CoGeTe (Pc, monoclinic) | r2SCAN | mass density: 7.92 g/cm^3 | energy of cohesion: 3.67 eV atom⁻¹ | DOS at the Fermi level: 0.035 per eV per atom
AgNb3O8 (C2/c, monoclinic) | r2SCAN | cell volume per atom: 12.6 A^3/atom [experiment: AgNb3O8 (Ibam): volume 11.16 Å³/atom (diffraction)]
(001)-oriented Tl2WO4 surface (C2, monoclinic) | r2SCAN | surface energy: 0.13 J/m²
CrB2 (P63/mmc) | r2SCAN | formation enthalpy: -0.34 eV atom⁻¹ [experiment: CrB2 (P6/mmm): formation enthalpy -30 kcal/mol (298 K)]
OsC2O2I2 (Pbca) | r2SCAN+rVV10 | formation enthalpy: -0.59 eV atom⁻¹
Ca3Nb4O14 (R-3m, rhombohedral) | HSE06 | calculated band gap Eg: 2.00 eV
Sc8WN10 (C2/m, monoclinic) | r2SCAN | shear modulus: 152 GPa | elastic modulus: 366 GPa
TaNi4Be (I4/mmm, tetragonal) | r2SCAN | mass density: 10.77 g/cm^3 | E_hull (compound itself excluded from the hull): 14 meV per atom | energy of cohesion: 5.43 eV atom⁻¹ | DOS at the Fermi level: 0.25 per eV per atom
La3Bi2Ga3O12 (I41/acd) | r2SCAN | mass density: 6.96 g/cm^3 | E_hull (compound itself excluded from the hull): 117 meV per atom | energy of cohesion: 5.38 eV atom⁻¹
ScHf5Pd16Si7 (Pmm2), (101) surface | r2SCAN | surface energy: 1.83 J/m²
(02-21)-oriented Zr2IrAl3 surface (R-3m, rhombohedral) | r2SCAN | E_vac − EF: 4.02 eV
TlGa15As16 (I-43m, cubic) | r2SCAN | net spin moment: 0.00 μB per atom
(0001)-oriented Sn2AsTe surface (R-3m, rhombohedral) | r2SCAN+rVV10 | surface energy: 0.29 J/m²
ZnGa4As4S (R3m) | derived from HSE06, and from the study of doping limits (r2SCAN, against HSE06's band edges) | width of the Fermi-level window between the doping limits: 1.35 eV
(110)-oriented NaLa3Tl4 surface (Im-3m, cubic) | RPBE | DFT (RPBE) adsorption energy for N*: -1.74 eV
Mg2Ti3N2 (P63/mmc), (0001) surface | r2SCAN (remark: on (0001), next to Mg) | H2O dissociated-state energy with the fragments next to each other (r2SCAN meta-GGA): -2.30 eV
SrMg2N2 (P-3m1) | HSE06 | calculated min. direct gap: 2.95 eV | calculated band-gap energy (incl. SOC): 2.94 eV | mass density: 3.83 g/cm^3 | E_hull (compound itself excluded from the hull): -22 meV per atom
Ti4VC2N3 (C2/m, monoclinic) | r2SCAN | cell volume per atom: 9.6 A^3/atom
PrGaO3 (Pnma) | r2SCAN | bulk modulus B: 183 GPa
LaY3Hf2Ta2N10 (Pm) | PBEsol | bulk modulus B: 187 GPa
Pb2NiF6 (P42/ncm, tetragonal) | r2SCAN+U | mass density: 7.82 g/cm^3 | E_hull (compound itself excluded from the hull): -12 meV per atom
La4CuGaAs2F2 (C2/m, monoclinic) | r2SCAN | surface energy of the most stable facet and termination: 0.63 J/m² | electron work function for the energetically most favorable surface orientation and termination: 1.79 eV
Zr8Pd9Sn7 (F-43m, cubic) | r2SCAN | formation enthalpy: -0.76 eV atom⁻¹
RbK28Li3Si32 (R-3), no spin | r2SCAN+rVV10 | mass density: 1.78 g/cm^3 | energy of cohesion: 3.05 eV atom⁻¹
NiRuSb6 (Pn-3, cubic) | r2SCAN | cell volume per atom: 24.6 A^3/atom
PtSbI (P21/m) | r2SCAN+rVV10 | net spin moment: 0.00 μB per atom
Sc4MgAs4Te (P4/nmm, tetragonal) | r2SCAN+rVV10 | net spin moment: 0.00 μB per atom
Mg2HgCd2Au2I12 (P21/m, monoclinic) | r2SCAN | cell volume per atom: 38.4 A^3/atom
(001)-oriented CaCdZn2F8 surface (I-4, tetragonal) | r2SCAN | surface energy: 0.59 J/m²
NaLi2Cu3Zn2Al6S14 (C222, orthorhombic) | HSE06 | calculated band gap Eg: 3.13 eV
K2ZrSnTe4 (P2/c, monoclinic) | r2SCAN+rVV10 | calculated band gap Eg: 0.92 eV
PbAl4O7 (C2/c, monoclinic) | r2SCAN | net spin moment: 0.00 μB per atom